DFT results

Calculations on Pb3Co6TiSi3 [P3m1] with GGA-PBE yield a volume per atom of 14.8 Å^3/atom.
Calculations on NiCo3Si4 [R3] (-0.75% equibiaxial strain in (0001)) with GFN1-xTB (tight binding) yield a volume per atom of 11.6 Å^3/atom.
Calculations on Si2GeO6 [C2] (-3% equibiaxial strain in (001)) with CHGNet 0.3.0 (machine-learned potential) yield a volume per atom of 13.2 Å^3/atom.
Calculations on NiCo3Si8 [Cmmm] (-0.8% equibiaxial strain in (001)) with GFN1-xTB (tight binding) yield a volume per atom of 13.8 Å^3/atom.
Measurements on Zr (P63/mmc) find a volume of 23.28 Å³/atom (diffraction). Calculations on α-zirconium [P63/mmc] with SevenNet-0 (machine-learned potential) yield a volume per atom of 23.5 Å^3/atom.
In experiments on Ni2SiO4 (Fd-3m), the volume is 9.30 Å³/atom (296 K, diffraction). Calculations on γ-nickel(II) orthosilicate (FM state) with GGA-PBE yield a volume per atom of 9.6 Å^3/atom.
Calculations on AlTa3ZrC5 [R3m] with LDA yield a volume per atom of 10.9 Å^3/atom.
With PBE+D3(BJ), we obtain for Sb2SSeI2 [Pmn21] a volume per atom of 29.8 Å^3/atom.
Calculations on hafnium diselenide [P42/nmc] with PET-OMat-S+D3(BJ) (machine-learned potential) yield a volume per atom of 23.4 Å^3/atom.
Calculations on ZrHf2Sr3O9 [P4/mmm] with SevenNet-0 (machine-learned potential) yield a volume per atom of 14.4 Å^3/atom.
Experimentally, AgBr (Fm-3m) has a volume of 24.07 Å³/atom (diffraction). With GFN1-xTB (tight binding), we obtain for zincblende silver(I) bromide a volume per atom of 31.6 Å^3/atom.
Calculations on PtRb2Si2 [P-3m1] with r²SCAN yield a volume per atom of 40.7 Å^3/atom.
Calculations on ZnSc2O4 [Fd-3m] with rigid-ion Morse (force field) yield a volume per atom of 11.8 Å^3/atom.
With r²SCAN, we obtain for tin carbide [Pmma] a volume per atom of 18.1 Å^3/atom.
Calculations on HgCdSSe [P3m1] (-2% equibiaxial strain in (0001)) with GGA-PBEsol yield a volume per atom of 26.3 Å^3/atom.
Experimentally, LaNbO4 (C2/c) has a volume of 13.85 Å³/atom (diffraction). Calculations on lanthanum niobate [I41/a] with SevenNet-l3i5 (machine-learned potential) yield a volume per atom of 14.5 Å^3/atom.
With GGA-PBE, we obtain for AgPd [P-6m2] a volume per atom of 16.4 Å^3/atom.
Calculations on Ni2Co3Si10 [C2/m] with r²SCAN yield a volume per atom of 12.6 Å^3/atom.
With GFN1-xTB (tight binding), we obtain for PtNbSe4 [P2/m] a volume per atom of 18.2 Å^3/atom.
Calculations on BiIn3Ni8 [P-6m2] (P = 1.5 GPa) with SevenNet-0 (machine-learned potential) yield a volume per atom of 14.3 Å^3/atom.
Calculations on MoZrHf2N4 [P4mm] (P = 6 GPa) with MACE-MPA-0 (machine-learned potential) yield a volume per atom of 11.3 Å^3/atom.
Experiment gives unstrained SrTiO3 (Pm-3m) a volume of 11.91 Å³/atom (diffraction). With AM05, we obtain for cubic SrTiO3 [Pm-3m] (-1.5% uniaxial strain along [001]) a volume per atom of 11.8 Å^3/atom.
Calculations on Ga5AlN5P [P3m1] (at 4 GPa) with PET-OMAD-S (machine-learned potential) yield a volume per atom of 12.1 Å^3/atom.
With GGA-PBE, we obtain for Al2InSb3 [P1] (uniaxial strain ε = +4.5% along [001]) (remark: doubtful: it relaxed to a cell whose proportions differ from the given one's by over 8%) a volume per atom of 32.8 Å^3/atom.
Experimentally, BaTiO3 (P4mm) has a volume of 12.86 Å³/atom (diffraction). Calculations on tetragonal perovskite barium titanium oxide with PET-OMAD-S (machine-learned potential) yield a volume per atom of 12.7 Å^3/atom.
With PBE+D3(BJ), we obtain for Zn5CdS6 [P3m1] (P = 1 GPa) a volume per atom of 19.9 Å^3/atom.
Calculations on TiZrCa2O6 [P4/mmm] with MACE-MPA-0 (machine-learned potential) yield a volume per atom of 13.1 Å^3/atom.
In experiments on PbSnO3 (Fd-3m), the volume is 15.39 Å³/atom (diffraction). With r²SCAN, we obtain for cubic perovskite PbSnO3 [Pm-3m] a volume per atom of 13.5 Å^3/atom.
In experiments on unstrained SiC (F-43m), the volume is 10.35 Å³/atom (diffraction). Calculations on 3C-silicon carbide (+0.5% equibiaxial strain in (001)) with PBEsol+D3 yield a volume per atom of 10.5 Å^3/atom.
With MACE-MPA-0 (machine-learned potential), we obtain for ZnMnTe2 [P-6m2] a volume per atom of 29.8 Å^3/atom.
With GGA-PBE, we obtain for GaAuSc [P63mc] (+0.8% equibiaxial strain in (0001)) a volume per atom of 18.7 Å^3/atom.
With PET-MAD-S 1.6+D3(BJ) (machine-learned potential), we obtain for Ga3InO6 [Cm] (at 4 GPa) a volume per atom of 10.5 Å^3/atom.